crystal  space group  case  theory  remark  result  experimental value
Al  Fm-3m  free-standing 1.15 nm thick (111) film, 5 atomic layers, with 7.3 H atoms/nm² adsorbed in an ordered layer on the top face, 300 K, current along [10-1]  RPBE on rescaled r²SCAN geometries  not checked against measurements  ballistic conductance per width (Fermi level shifted by -0.2 eV) 14.5 G₀/nm; ballistic conductance per width (Fermi level shifted by -0.1 eV) 14.6 G₀/nm; ballistic conductance per width (Fermi level shifted by +0.1 eV) 15.5 G₀/nm; ballistic conductance per width (Fermi level shifted by +0.2 eV) 15.4 G₀/nm  -
gas-phase reaction SbI3 → SbI2 + I  -  -  a collision-limit estimate on ωB97M(2)//PBE0-D3(BJ)  not checked against measurements  log10 of an upper bound on the high-pressure rate constant in s⁻¹ (200 °C) -5.1; log10 of an upper bound on the high-pressure rate constant in s⁻¹ (300 °C) -1.2; log10 of an upper bound on the high-pressure rate constant in s⁻¹ (400 °C) 1.5  -
gaseous Pd(OAc)⁻  -  singlet, rearranged, anion of: (acetato)palladium  ωB97X-D3(BJ)  -  zero-point energy 1.362 eV; lowest harmonic wavenumber 66 cm-1; highest harmonic wavenumber 3136 cm-1  -
intermediate in the aqueous cleavage of the Si-N bond of Si(NHSiH3)2(OH)-NHSiH3 (a cluster model of silicon nitride) by HCl  -  3 further explicit waters, etchant at 1 mol/L, its parts already together, associative path; at this point: adduct  ωB97M-V/SMD//B3LYP-D4  -  Si-N Wiberg bond order (bond to the leaving group) 0.48; intrinsic atomic orbital charge on the central Si 1.67 e; intrinsic atomic orbital charge on the leaving N -0.94 e; Si-Cl Wiberg bond order (new bond) 0.40  -
Cl substituting for Ti at the metastable form of the coincidence interface of C54 TiSi2(001) with N-terminated wurtzite AlN(000-1)  -  interfacial area of 0.79 nm² per solute, 4:9 surface-cell matching, rotated 0.1°, strains of 2.5% and 1.9% applied to AlN, a the shortest and c the longest lattice axis  r2SCAN  not checked against measurements; an idealized interface, with no sites tried inside the AlN; the clean interface may be only metastable  segregation energy from a substitutional site in bulk TiSi2 (negative if bound) (most stable site) -4.25 eV  -
bare Ru(0001) slab  -  reaction Ru(EtCp)2 → C14H17Ru* + H* (by C-H scission; Ru(EtCp)2 = bis(ethylcyclopentadienyl)ruthenium) at a full inhibitor layer of trichloro(propyl)silane (bound by Si(nPr)Cl3 → SiC3H7Cl* + 2 Cl*; 1.3 per nm²), less one molecule per cell,, 1.57 nm² surface unit cell  rev-vdW-DF2//r²SCAN+rVV10  not checked against measurements  transition-state energy (relative to the separated reactants) -2.00 eV; activation barrier (from the adsorbed state) 0.38 eV; shift of the transition-state energy by the inhibitor (inhibited less uninhibited surface, each at its best site) -0.17 eV; reaction energy (from the separated reactants to the adsorbed products) -2.70 eV  -
loss of one F atom from adsorbed AlHF to the Al/Ir-terminated IrAl(110) surface, leaving AlH* and F*  -  -  RPBE//rev-vdW-DF2  a bond is so stretched that an adsorbate may be little more than its pieces  activation barrier from the adsorbed reactant 1.71 eV  -
amorphous Al2O3 with 7.2 OH per nm²  -  reaction O-[C4H12NSi]* + Ru(EtCp)2 → O-Ru(EtCp)* + [C4H12NSi]EtCp (Ru(EtCp)2 = bis(ethylcyclopentadienyl)ruthenium) at a full inhibitor layer of bis(dimethylamino)dimethylsilane (bound by SiMe2(NMe2)2 + H* → SiC4H12N* + C2H7N; 1.8 per nm²), less one molecule per cell,, 1.11 nm² cell  optB88-vdW//r²SCAN+rVV10  not checked against measurements; one patch of a glass that a learned potential made; the slab has a lower form  reaction energy (from the separated reactants to the adsorbed products) 2.54 eV; reaction energy (from the separated reactants to the separated products) 3.55 eV  -
β-N4Si3  -  (C_{N}–C_{Si}) defect complex, charge state +2, C1 symmetry, close to Cs  PBEsol at r²SCAN's lattice  -  mean distance from C to 2 N neighbours (for the defect's C with the shorter distance to its nearest N) 1.371 Å; bond length C-N (the 3rd shortest at the defect) 1.434 Å  -
wurtzite Al0.75Sc0.25N with 2.08% La on the cation sublattice  -  cell relaxed to zero stress, single Al35Sc12LaN48 SQS, all units switched together via the layered hexagonal phase  LDA  the same calculation in r2SCAN+rVV10 missed its lab check; real films switch at far lower fields  intrinsic coercive field from the path's steepest slope (forward) 14.7 MV/cm; intrinsic coercive field from the path's steepest slope (backward) 13.7 MV/cm  -
the gas-phase reaction NiF2 + NH3 → NiF(NH2) + HF  -  -  CCSD(T)//PBE0-D3(BJ)  not checked against measurements; the program warned about an electronic state; a large T1 diagnostic  reaction enthalpy at 298 K 13.6 kJ/mol  -
the reaction Al(CH3)Cl2* → AlCl2* + CH3* on Cu(111)  -  -  rev-vdW-DF2  -  Al-C distance in the transition state (breaking bond) 2.71 Å; magnitude of the transition state's imaginary frequency (rigid slab) 96 cm-1; net Bader charge on the adsorbate in the transition state 0.16 e; zero-point correction to the forward barrier -0.03 eV  -
loss of one H atom from adsorbed C2H5 to the Al/Ni-terminated NiAl(110) surface, leaving CH3CH* and H*  -  -  harmonic transition-state theory on optB88-vdW//rev-vdW-DF2  the same calculation in rev-vdW-DF2 missed its lab check on barriers  log10 of the forward rate constant in s⁻¹ (200 °C) 4.5; log10 of the forward rate constant in s⁻¹ (300 °C) 5.9; log10 of the forward rate constant in s⁻¹ (400 °C) 6.9; log10 of the backward rate constant in s⁻¹ (300 °C, per site at unit coverages) 9.6  -
a-InGaZnO4 (low density, 5.24 g/cc)  -  In atom (bonded to 6 O; 3.07 Å from the defect) at interstitial H (charge -1; as H on metal; nearest metals Zn at 1.7 Å, Zn at 1.8 Å, In at 3.1 Å, In at 3.4 Å and Zn at 3.7 Å)  LAK on r²SCAN geometries  such values missed their lab check, which had only other elements; a learned potential made the glass; the structure isn't a minimum in HSE06; usually not the lowest form at this charge; includes a lasting rearrangement of the glass  quadrupole coupling C_Q of ¹¹⁵In -148 MHz  -
tantalum silicide (TaSi2)  P6422  (11-21) slab, outer planes as cut: Si/TaSi/TaSi2/TaSi at depths of 0.0/0.1/0.4/0.8 Å  RPBE//rev-vdW-DF2  not checked against measurements  work function 4.25 eV  TaSi2 (P6422): work function 4.75 eV
intermetallic CuAl2  I4/mcm  free-standing 0.71 nm thick (110) film, 7-atomic-layer slab, both surfaces Al-terminated, unrelaxed spacing of 0.77 Å to the subsurface Cu layer, T = 300 K, transport along [001]  PBEsol on rescaled r²SCAN geometries  not checked against measurements  ballistic conductance per width (Fermi level shifted by -0.2 eV) 8.89 G₀/nm; ballistic conductance per width (Fermi level shifted by -0.1 eV) 8.69 G₀/nm; ballistic conductance per width (Fermi level shifted by +0.1 eV) 8.90 G₀/nm; ballistic conductance per width (Fermi level shifted by +0.2 eV) 8.80 G₀/nm  -